With r²SCAN, we obtain for MnZr2N3 [Immm] a maximum spin moment within an atomic sphere of 2.07 μ_B.
With r²SCAN+U, we obtain for LiCoP2O7 [P21] a maximum spin moment within an atomic sphere of 3.06 μ_B, an average spin splitting in the highest 1 eV of occupied states of 0.020 eV, an average spin splitting in the lowest 1 eV of unoccupied states of 0.002 eV and a stabilization energy of the best altermagnetic state over the best competing magnetic state of 0.1 meV per magnetic atom.
With r²SCAN, we obtain for La2Mg4FeRh [Amm2] a maximum spin moment within an atomic sphere of 2.75 μ_B.
Calculations on CrFeB [P-62m] with r²SCAN yield a maximum spin moment within an atomic sphere of 1.68 μ_B.
Calculations on Ba2UNpO6 [C2/m] with r²SCAN+U yield a maximum spin moment within an atomic sphere of 2.61 μ_B.
Calculations on Mn6Sn2CN [P4/mmm] with r²SCAN yield a maximum spin moment within an atomic sphere of 3.34 μ_B, an average spin splitting in the highest 1 eV of occupied states of 0.404 eV, an average spin splitting in the lowest 1 eV of unoccupied states of 0.15 eV, a maximum current spin polarization of 24 % and a stabilization energy of the best altermagnetic state over the best competing magnetic state of 24 meV per magnetic atom.
Calculations on LiFe3Cl8 [C2/m] with r²SCAN+U+rVV10 yield a maximum spin moment within an atomic sphere of 4.06 μ_B.
Calculations on Sr2FeRh2 [C2/c] with r²SCAN yield a maximum spin moment within an atomic sphere of 3.30 μ_B.
With r²SCAN, we obtain for BaSrYCu4O8 [Amm2] a maximum spin moment within an atomic sphere of 0.47 μ_B.
Calculations on SrTcO3 [Pnma] with r²SCAN yield a maximum spin moment within an atomic sphere of 1.49 μ_B, an average spin splitting in the highest 1 eV of occupied states of 0.010 eV, an average spin splitting in the lowest 1 eV of unoccupied states of 0.008 eV and a stabilization energy of the best altermagnetic state over the best competing magnetic state of 43 meV per magnetic atom. In experiments on SrTcO3 (Pnma), the ordered moment is 1.9 μB (perovskite, powder, for Tc, earlier experiment).
Calculations on WCrRh6 [P-6m2] with r²SCAN yield a maximum spin moment within an atomic sphere of 2.67 μ_B.
With r²SCAN+rVV10, we obtain for InUBr6 [C2/m] a maximum spin moment within an atomic sphere of 1.29 μ_B.
With r²SCAN+rVV10, we obtain for Mn3Sb4(N2H4)2(OH)2S8 [P-1] a maximum spin moment within an atomic sphere of 4.13 μ_B.
With r²SCAN, we obtain for TiCoPdAl [F-43m] a maximum spin moment within an atomic sphere of 1.60 μ_B.
Calculations on Cs2Cu2PaSe4 [C2/m] with r²SCAN+rVV10 yield a maximum spin moment within an atomic sphere of 0.98 μ_B.
With r²SCAN, we obtain for CrCo4Ga3 [P4/mmm] a maximum spin moment within an atomic sphere of 1.78 μ_B.
With r²SCAN, we obtain for TiVS3 [P21/m] a maximum spin moment within an atomic sphere of 1.60 μ_B.
Calculations on BaLaZnRuO6 [I-4] with r²SCAN yield a maximum spin moment within an atomic sphere of 1.55 μ_B.
Calculations on GdIn3 [Pm-3m] with r²SCAN yield a maximum spin moment within an atomic sphere of 7.22 μ_B.
With r²SCAN, we obtain for Ti6RuSn2 [P-62m] a maximum spin moment within an atomic sphere of 0.36 μ_B.
Calculations on RbTiI3 [C2/m] with r²SCAN+U+rVV10 yield a maximum spin moment within an atomic sphere of 1.72 μ_B.
Calculations on Cr2FeN [Cmcm] with r²SCAN yield a maximum spin moment within an atomic sphere of 3.00 μ_B and a stabilization energy of the best altermagnetic state over the best competing magnetic state of -124 meV per magnetic atom.
Calculations on Sr2MnPt4Ga3 [P-4m2] with r²SCAN yield a maximum spin moment within an atomic sphere of 4.03 μ_B.
Calculations on VPd2Pt3 [P21/m] with r²SCAN yield a maximum spin moment within an atomic sphere of 1.31 μ_B.
With r²SCAN+U, we obtain for nickel chromate [Cmcm] a maximum spin moment within an atomic sphere of 1.67 μ_B and a stabilization energy of the best altermagnetic state over the best competing magnetic state of -0.4 meV per magnetic atom.
Calculations on UTeS [Pnma] with r²SCAN yield a maximum spin moment within an atomic sphere of 1.99 μ_B and a stabilization energy of the best altermagnetic state over the best competing magnetic state of -8.0 meV per magnetic atom.
Calculations on Bi3FeO6 [Cmc21] with r²SCAN+U yield a maximum spin moment within an atomic sphere of 3.71 μ_B, an average spin splitting in the highest 1 eV of occupied states of 0.027 eV and an average spin splitting in the lowest 1 eV of unoccupied states of 0.016 eV.
With r²SCAN+U, we obtain for MgCrSi2O6 [P21/c] a maximum spin moment within an atomic sphere of 3.14 μ_B and a stabilization energy of the best altermagnetic state over the best competing magnetic state of -1.0 meV per magnetic atom.
Calculations on Na3LiRu2O6 [C2/m] with r²SCAN yield a maximum spin moment within an atomic sphere of 1.12 μ_B.
Calculations on Ag2MnSnS4 [I-42m] with r²SCAN yield a maximum spin moment within an atomic sphere of 4.20 μ_B.
With r²SCAN+U, we obtain for chromium(II) phosphate [P-1] a maximum spin moment within an atomic sphere of 3.10 μ_B.
With r²SCAN, we obtain for V6CoGe [Pm-3] a maximum spin moment within an atomic sphere of 1.02 μ_B.